First-principles data

lithium silicide (Li₁₃Si₃) (space group Pm3̄m) | PBE | net magnetic moment 0.00 μB/atom
beta-Ag2Te (space group P21/c) | PBEsol | net magnetic moment 0.00 μB/atom
AgMnP2S6 (space group C2) | r²SCAN+rVV10 | density 3.36 g/cm³ | energy above competing phases 8 meV/atom | cohesive energy 3.66 eV/atom
cesium potassium gallium arsenide (Cs₂KGaAs₂) (space group Ibam) | rev-vdW-DF2 | density 4.21 g/cm³
cesium aluminum sulfide (CsAlS₂) (space group I4̄2d) | PBE | density 3.19 g/cm³ | energy above competing phases 100 meV/atom | cohesive energy 3.82 eV/atom
BaBeSi₂Te₆ (space group P1) | HSEsol | calculated least direct gap 2.05 eV | density 5.23 g/cm³
Re₃NCl₆ (space group P1̄) | r²SCAN+rVV10 | density 5.48 g/cm³ | energy above competing phases 129 meV/atom | cohesive energy 4.29 eV/atom
strontium silver oxide (SrAg₂O₄) (space group I4₁/a) | r²SCAN | density 6.32 g/cm³ | energy above competing phases -53 meV/atom
K₂Be(SO₄)₂ (space group C2) | HSE06 | net magnetic moment 0.00 μB/atom
Au₃I₂Br (space group C2/m) | optB86b-vdW | density 8.02 g/cm³ | energy above competing phases 59 meV/atom
magnesium vanadium oxide (MgV₂O₄) (space group I4₁/a) | r²SCAN+U | bulk modulus 176 GPa
zirconium molybdate (space group C2/m) | r²SCAN+rVV10 | net magnetic moment 0.00 μB/atom
potassium calcium fluoride (space group R3c) | DD-r²SCANH | calculated band gap 12.64 eV; vs expt.: KCaF3 (Pnma): band gap = 10.86 eV
NaZnAs (space group P-6m2) | r²SCAN | formation energy -0.50 eV/atom
barium gadolinium molybdenum oxide (Ba₂GdMoO₆) (space group I4/m) | r²SCAN | density 6.86 g/cm³ | energy above competing phases -26 meV/atom | cohesive energy 6.10 eV/atom | states at Fermi level 0.33 per eV per atom
lutetium scandium sulfide (LuScS₃) (space group Pnma) | r²SCAN | bulk modulus 81 GPa
rhenium phosphide (ReP₂) (space group Pnnm), non-spin-polarized | PBE | volume 15.4 Å³/atom
MnCo2H3 (space group Pnma) | r²SCAN | density 7.26 g/cm³ | cohesive energy 3.29 eV/atom | states at Fermi level 0.191 per eV per atom
potassium tetrafluoroaurate (space group I4/mcm) | HSE06 | calculated least direct gap 4.62 eV
Cs2AgYI6 (space group Fm-3m) | HSE06 | calculated band gap 3.63 eV
NaU2Br6 (space group P-3) | r²SCAN+rVV10 | calculated band gap 0.00 eV
zirconium titanium nickel silicide (ZrTiNi₂Si₂) (space group Pmn2₁) | PBE | density 6.10 g/cm³ | energy above competing phases 16 meV/atom | cohesive energy 5.89 eV/atom | states at Fermi level 0.15 per eV per atom
zinc beryllium selenide (Zn₂Be₃Se₅) (space group C2) | r²SCANh | calculated least direct gap 4.04 eV | density 4.78 g/cm³ | energy above competing phases 15 meV/atom
silver titanium fluoride (AgTiF₆) (space group C2) | r²SCAN+U | volume 14.9 Å³/atom; vs expt.: AgTiF6 (P-1): volume = 14.10 Å³/atom (diffraction)
VW₄S₈Cl₂ (space group P3m1) | r²SCAN+rVV10 | volume 18.4 Å³/atom
KMn₂SbO (space group I4mm) | r²SCAN | formation energy -0.84 eV/atom
lithium europium nitride (Li₂EuN₂) (space group P3̄m1) | r²SCAN | bulk modulus 97 GPa
Na-Hg-Bi compound Na₄HgBi₂ (space group R3̄m) | PBE | density 4.57 g/cm³ | cohesive energy 1.67 eV/atom | states at Fermi level 0.01 per eV per atom
potassium molybdenum sulfide (KMo₆S₈) (space group R3̄) | r²SCAN | formation energy -0.91 eV/atom
Li-Lu-In compound LiLuIn₂ (space group Fm3̄m) | PBE | density 7.37 g/cm³ | energy above competing phases 0 meV/atom | cohesive energy 2.95 eV/atom | states at Fermi level 0.27 per eV per atom
cesium nickel iridium oxide (Cs₂NiIrO₄) (space group Amm2) | the learned potential PET-OMATPES, at its own relaxed structure and not DFT's | volume in a learned potential, at its own relaxed structure 23.87 Å³ per atom | formation energy in a learned potential, at its own relaxed structures -1.181 eV per atom | energy above rivals in a learned potential, at its own relaxed structures 44 meV per atom
K₂MoTeF₅ (space group P1̄) | r²SCAN+U | net magnetic moment 0.00 μB/atom